First-principles data

NTiV (space group #14) by r2SCAN -> free-carrier plasma energy without interband screening 2.45 eV, lowest bare plasma energy over all polarisations 2.22 eV, energy of the lowest-lying plasmon 13.84 eV, total solar absorptance of an opaque surface 43 %, visible transmittance T_vis at a film thickness of 10 nm 19 %, width of the hyperbolic frequency range 0.00 eV
B2FeNi3 (space group #42) by r2SCAN -> site-resolved magnetic moment (Fe) 2.55 μB, site-resolved magnetic moment (B) -0.06 μB
Ni12Si3Ta (space group #123) by r2SCAN -> σ_abs/V for a small spherical nanoparticle in water at λ = 400–700 nm 14 μm²/μm³, σ_abs/V for a small spherical nanoparticle in water at λ = 700–1350 nm 2.6 μm²/μm³
rhombohedral perovskite GaLaO3 by r2SCAN shifted to the HSE06 gap -> n(0) 2.07, high-frequency dielectric constant 4.27, real refractive index (589 nm) 2.10, static electronic birefringence 0.046, refractive-index anisotropy at 589 nm 0.048, reciprocal dispersive power 43
CePm2Rb3S6 (space group #12) by r2SCAN+rVV10 (remark: 4f levels left out) -> energy above the convex hull 0.0 meV/atom, calculated density 4.21 g cm⁻³, net magnetisation (Pm-4f moments not included) 1 μB per formula unit
Cs3F7W (space group #127) by HSE06 -> max. abs. magnetic moment per W atom (within atomic spheres) 0.92 μB
GaLa2Ni4Sn3 (space group #115) by r2SCAN -> calculated Eg (with SOC) 0.00 eV
Fe2Ge (space group #139) by r2SCAN -> atomic volume 13 Å³ per atom
Pt4SrY (space group #216) by r2SCAN -> density of states at the Fermi level 0.73 per eV per atom
Cl8Hg2Pu (space group #2) by r2SCAN+rVV10 -> energy above the convex hull 48 meV/atom, E_coh per atom 2.82 eV per atom, calculated density 5.11 g cm⁻³, formation enthalpy with spin-orbit coupling -1.395 eV per atom
RuYZn (space group #74) by r2SCAN -> site-resolved magnetic moment (Y) -0.05 μB, site-resolved magnetic moment (Ru) 0.58 μB
Sb2ScV2Zr (space group #107) by r2SCAN -> magnetic moment per atom 0.0 μB per atom
CsNpO6Pb (space group #74) by r2SCAN -> average QTAIM charge of Cs 0.92 e, average QTAIM charge of Pb 2.19 e, average QTAIM charge of Np 2.96 e, average QTAIM charge of O -1.01 e
Cs3CuS9Te (space group #64) by r2SCAN+rVV10 -> electron mass parallel to the c-axis 2.2 m0, electron effective mass along the a axis 2.4 m0, electron effective mass me* along the b direction 6.6 m0
BaSr2GeO (space group P4/mmm) by r2SCAN+rVV10 -> Sr–O nearest-neighbor distance 2.54 Å, Ba–O nearest-neighbor distance 2.63 Å, Ba–Ge nearest-neighbor distance 3.59 Å
NaAm3Ti2Sb2O14 (space group C2/m) by r2SCAN -> formation energy from the elements -2.8 eV per atom
Pr3IrO7 (space group Cmcm) by r2SCAN -> average Bader volume per Pr atom 16.9 Å^3, average Bader volume per Ir atom 11.5 Å^3, average Bader volume per O atom 13.5 Å^3
Ag5BaGa7 (space group #44) by r2SCAN -> plasma energy 4.47 eV, square root of the mean-square Fermi velocity 7.66 ×10⁵ m/s, ρ0λ product 19.8 ×10⁻¹⁶ Ω m², lowest Drude plasma frequency 3.95 eV, maximum plasma energy ħω_p 5.01 eV, ρ × λ (best axis) 16.5 ×10⁻¹⁶ Ω m²
Cs2O7Sb2Sc2 (space group #164) by r2SCAN -> energy above the convex hull 61 meV/atom, E_coh per atom 5.07 eV per atom, calculated density 4.00 g cm⁻³, formation enthalpy with spin-orbit coupling -2.424 eV per atom
Ba2NbO6Rh (space group #194) by r2SCAN -> energy above the convex hull 0.0 meV/atom, E_coh per atom 5.99 eV per atom, calculated density 6.84 g cm⁻³
YSbO4 (space group P21/c) by r2SCAN -> electron band mass 0.56 m0
F5Na2Ni (space group #15) by r2SCAN+U shifted to the HSE06 gap -> E_onset (direct absorption, α = 1/μm) 4.41 eV, calculated absorption onset relative to the band gap 0.66 eV, E_onset (direct absorption, α = 10/μm) 5.27 eV, 589 nm absorption coefficient due to k-conserving transitions 0.00 per μm, theoretical maximum power conversion efficiency of a 0.5 μm thick solar cell from direct absorption 0.1 %
Pu3Rb3SnTe8 (space group #166) by r2SCAN+rVV10 -> calculated bandgap energy 0.0 eV
CrMgMnS4 (space group #15) by r2SCAN -> Mn 3d electron count per atom (filled states) 5.2, normalized first moment of the occupied Mn 3d projected density of states about the VBM -3.39 eV, Cr 3d electron count per atom (filled states) 4.6, normalized first moment of the occupied Cr 3d projected density of states about the VBM -2.59 eV, S 3p electron count per atom (filled states) 4.9, normalized first moment of the occupied S 3p projected density of states about the VBM -3.28 eV
F12RuTl2Zn3 (space group #166) by r2SCAN -> average QTAIM charge of Tl 0.91 e, average QTAIM charge of Zn 1.53 e, average QTAIM charge of Ru 2.21 e, average QTAIM charge of F -0.72 e
CrNbO4 (space group #12) by r2SCAN+U -> hydrostatic pressure coefficient of the energy gap -17.7 meV/GPa, calculated change in band gap per unit volumetric strain 3.16 eV, calculated volume deformation potential of the minimum direct band gap 3.14 eV, logarithmic derivative of the magnetic moment with respect to volume 0.20, bulk modulus 179 GPa; vs observed: CrNbO4 (alloy, P42/mnm): bulk modulus = 180 GPa
AsCaPd (space group #62) by r2SCAN -> electron mass parallel to the c-axis 0.23 m0, electron effective mass along the a axis 0.74 m0, electron effective mass me* along the b direction 6.3 m0
ordered Ba3Sr0.25Ca0.75Ru2O9 (space group #164), ruthenium-99 Mössbauer spectra by r2SCAN -> mean isomer shift δ with respect to metallic ruthenium 0.09 mm/s
BiCu5Pd6 (space group #65) by r2SCAN -> average QTAIM charge of Pd -0.29 e, average QTAIM charge of Cu 0.22 e, average QTAIM charge of Bi 0.61 e
O3S (space group #14) by r2SCAN+rVV10 -> S 3p electron count per atom (filled states) 1.5, normalized first moment of the occupied S 3p projected density of states about the VBM -6.34 eV, O 2p electron count per atom (filled states) 4.7, normalized first moment of the occupied O 2p projected density of states about the VBM -2.55 eV
Zr3GaO (space group Cmcm) by r2SCAN -> σ_abs/V for a small spherical nanoparticle in water at λ = 400–700 nm 15 μm²/μm³, σ_abs/V for a small spherical nanoparticle in water at λ = 700–1350 nm 6.8 μm²/μm³
Sc(H2PO4)3 (space group R3c) by r2SCAN -> average QTAIM charge of Sc 2.25 e, average QTAIM charge of H 0.66 e, average QTAIM charge of P 3.89 e, average QTAIM charge of O -1.49 e